First-principles data

| compound | space group | system | method | remark | result | experiment |
|---|---|---|---|---|---|---|
| MgPbSe2 | R-3m | - | DFT-PBEsol | - | V/N 24.3 Å³/atom | - |
| orthorhombic barium lead titanium oxide BaPbTi$_2$O$_6$ | Amm2, No. 38 | fixed BaPbSn$_2$O$_6$ cell | DFT-PBEsol | - | lowest ω$_{opt}$(Γ) (< 0 if imaginary) -197.2 cm-1 | - |
| YGaN2 | P4/mmm | - | DFT-PBE | without LO-TO splitting | top zone-centre optical mode 528 cm-1 | - |
| tetragonal ordered AlAs$_{0.5}$P$_{0.5}$ | P$\bar{4}$m2, No. 115 | - | DFT-PBE | - | lowest ω$_{opt}$(Γ) (< 0 if imaginary) 122.1 cm-1; relative permittivity ε$_r$ (electronic contribution, averaged over directions) 8.743; long-wavelength index of refraction (isotropic average) 2.957 | - |
| cobalt(II) chloride (CoCl$_2$) | - | two-dimensional crystal, biaxial strain ε$_∥$ = +1.2% | DFT (r2SCAN) | - | largest atomic spin magnetic moment 2.614 μB; energy difference ΔE with respect to the unstrained lattice 1.936 meV atom⁻¹; average in-plane stress (tensile positive) 0.693 N/m | - |
| trigonal ordered MoSe$_{1.5}$Te$_{0.5}$ | P3m1, No. 156 | (0001)-plane biaxial strain: +1.5% | PBE+D3(BJ) | without LO-TO splitting | top zone-centre optical mode 338 cm-1 | - |
| trigonal yttrium aluminum gallium nitride YAl$_3$Ga$_2$N$_6$ | P3m1, No. 156 | (0001)-plane biaxial strain: -2.4% | DFT-PBEsol | - | energy difference ΔE with respect to the unstrained lattice 20.07 meV atom⁻¹; direction-averaged in-plane stress σ$_{ip}$ (positive for tension) -14.52 GPa | - |
| lithium bromide (LiBr) | - | two-dimensional crystal | vdW-DF | - | ionization potential 7.20 eV | - |
| monoclinic Au-In compound AuIn$_3$ | C2/m, No. 12 | -2.25% equibiaxial strain in (001), other strain components zero | PET-MAD-S 1.6 (machine-learned potential) | doubtful: it relaxed to a cell whose proportions differ from the given one's by over 8% | energy difference ΔE with respect to the unstrained lattice 5.958 meV atom⁻¹; direction-averaged in-plane stress σ$_{ip}$ (positive for tension) -1.832 GPa | - |
| monoclinic scandium gallium aluminum oxide Sc$_2$GaAlO$_6$ | Cm, No. 8 | +1.5% strain applied along the [100] axis | DFT-PBEsol | - | electron band mass 0.57 m_e | - |
| rhombohedral zinc(II) oxide (ZnO) | R$\bar{3}$m, No. 166 | - | PBE+D3(BJ) | - | calculated band gap 0.81 eV | ZnO (phase not stated): band gap = 3.4 eV (bulk, experimental value) |
| hexagonal Ta$_2$CN | P$\bar{6}$m2, No. 187 | -1.2% strain applied along the [0001] axis | DFT-PBE | without LO-TO splitting | top zone-centre optical mode 688 cm-1 | - |
| Ca3MnO4 | C2/m | +1% biaxial strain in the (010) plane | rigid-ion Morse (force field) | - | V/N 13.2 Å³/atom | - |
| CuInSn2P4 | I-4 | +2.4% uniaxial strain along [001] | PET-MAD-S 1.6 (machine-learned potential) | - | V/N 23.6 Å³/atom | - |
| tetragonal barium strontium zirconium oxide BaSrZr$_2$O$_6$ | P4/mmm, No. 123 | - | DFT (r2SCAN) | - | a 4.178 angstrom; length of lattice vector c 8.356 angstrom; crystallographic density D$_x$ 5.731 g/cc; mean nearest-neighbour (NN) spacing 2.253 angstrom; minimum distance from Sr to its nearest neighbors 2.917 angstrom; maximum first-shell bond length around strontium 2.954 angstrom | - |
| orthorhombic SrHgPBr | Pmm2, No. 25 | +2% strain applied along the [010] axis | PBE+D3(BJ) | - | maximum first-shell bond length around bromine 3.167 angstrom; average transverse strain 0.030 % | - |
| tetragonal chromium iron carbide Cr$_2$Fe$_2$C | P4/mmm, No. 123 | -1% strain applied along the [001] axis | DFT-PBE | doubtful: the average over energy may be far from the value at the Fermi level itself, and can even change the other way | electronic density of states near the Fermi level (within about 0.2 eV) 0.907 states/eV per atom | - |
| orthorhombic cadmium tin copper oxide CdSnCuO$_3$ | Pmm2, No. 25 | - | revTPSS | - | E$_{form}$ -0.80 eV/atom | - |
| trigonal ordered Si$_{0.5}$Ge$_{0.25}$Sn$_{0.25}$ | P3m1, No. 156 | - | DFT-PBEsol | - | a 4.044 angstrom; length of lattice vector c 6.745 angstrom; crystallographic density D$_x$ 4.302 g/cc; mean nearest-neighbour (NN) spacing 2.450 angstrom | - |
| orthorhombic vanadium tin oxide V$_2$SnO$_5$ | Cmc2$_1$, No. 36 | - | DFT (r2SCAN) | - | net spin moment 0.00 μB/atom | - |
| orthorhombic magnesium cadmium selenide MgCd$_2$Se$_3$ | Cmc2$_1$, No. 36 | - | HSEsol | - | calculated minimum direct energy gap 2.067 eV | - |
| rhombohedral Hf$_2$Zr$_2$C$_3$N | R$\bar{3}$m, No. 166 | (10$\bar{1}$0)-plane biaxial strain: +0.8% | DFT-PBE | - | V/N 12.7 Å³/atom | - |
| macedonite (PTO) | - | -0.8% strain applied along the [110] axis | DFT-PBEsol | doubtful | electron band mass 0.83 m_e | - |
| tetragonal CuGeO$_2$ | P4/nmm, No. 129 | - | DFT (LDA) | - | electronic density of states near the Fermi level (within about 0.2 eV) 0.279 states/eV per atom | - |
| tetragonal barium lead tin oxide Ba$_2$PbSnO$_6$ | P4/mmm, No. 123 | - | rSCAN | doubtful | electronic density of states near the Fermi level (within about 0.2 eV) 0.022 states/eV per atom | - |
| cubic cesium germanium tribromide | - | - | hybrid DFT (HSE06) | - | calculated band gap 1.33 eV | - |
| tetragonal cesium yttrium chromium oxide CsYCr$_2$O$_6$ | P4/mmm, No. 123 | - | PET-OMat-S (machine-learned potential) | without LO-TO splitting | top zone-centre optical mode 556 cm-1 | - |
| PdNi3Si2 | P-3m1 | at 3 GPa | DFT-PBE | - | V/N 11.8 Å³/atom | - |
| monoclinic yttrium hafnium zirconium oxide Y$_2$HfZrO$_7$ | Cm, No. 8 | - | LAK | doubtful: it includes the strain energy of another functional's geometry | E$_{form}$ -3.84 eV/atom | - |
| tetragonal ordered Hf$_{0.5}$Zr$_{0.5}$N | P4mm, No. 99 | +2% equibiaxial strain in (001), other strain components zero | DFT-PBEsol | - | direction-averaged in-plane stress σ$_{ip}$ (positive for tension) 12.54 GPa | - |
| BaCdSbF | P4/nmm | - | DFT-PBEsol | - | a 4.559 angstrom; length of lattice vector c 9.654 angstrom; crystallographic density D$_x$ 6.463 g/cc; mean nearest-neighbour (NN) spacing 2.785 angstrom | a = 4.579, c = 9.74 Å (200 K, diffraction) |
| Cd4SSe2Te | Cm | -3% uniaxial strain along [010] | Stillinger-Weber (force field) | - | V/N 28.0 Å³/atom | - |